Calculated properties

- SrPbTi2O6 (P4mm), at 2.5 GPa: PBE change in volume -3.808 %
- Ga3AlN4 (Cm): PBE theoretical smallest direct gap 2.228 eV; vs experiment: Ga3AlN4 (alloy, P63mc): band gap = 3.95 eV (film, 106 nm, 300 K, spectroscopic ellipsometry)
- indium bismuthide (P4/nmm): PBE+D3(BJ) lattice constant a 4.919 Å, lattice constant c 4.866 Å, density 9.134 g/cm³, mean distance to the nearest neighbour 3.153 Å; vs experiment: a = 5, c = 4.77 Å (PH4I type (B10))
- In3GaAsP3 (Pmm2): LDA (remark: doubtful: it includes the strain energy of another functional's geometry) formation energy -0.2 eV per atom
- Zn2Cd4SeTe5 (Pmm2): PBEsol+D3(BJ) theoretical band gap 0.8 eV
- rutile SnO2 (P42/mnm), -3% uniaxial strain along [001]: SevenNet-0 (machine-learned potential) lowest optical phonon at the zone centre (negative if imaginary) 103.2 cm⁻¹
- Na3MoF6 (Fm-3m), at 15 GPa: MACE-MPA-0 (machine-learned potential) volume 13 Å³ per atom
- tin (R-3m): r2SCAN (remark: doubtful) mean Fermi velocity 14.49 10⁵ m/s
- MgCd3Te4 (Cc): HSE06 (remark: doubtful: it includes the strain energy of another functional's geometry) energy relative to the Pm order -0.041 meV/atom
- CaLaFe2O6 (Fm-3m): MACE-MPA-0 (machine-learned potential) volume 12 Å³ per atom; vs experiment: CaLaFe2O6 (P-1): volume = 12.11 Å³/atom (diffraction)
- Fe3Ni3AlSb (Amm2), -0.75% biaxial strain in the (001) plane: AM05 density of states within about 0.2 eV of the Fermi level 0.802 states/eV per atom, spin polarisation near the Fermi level -29.23 %, largest spin moment on one atom 1.968 μB
- In3BN4 (Pm): PBEsol (remark: without LO-TO splitting) highest zone-center phonon 1004 cm⁻¹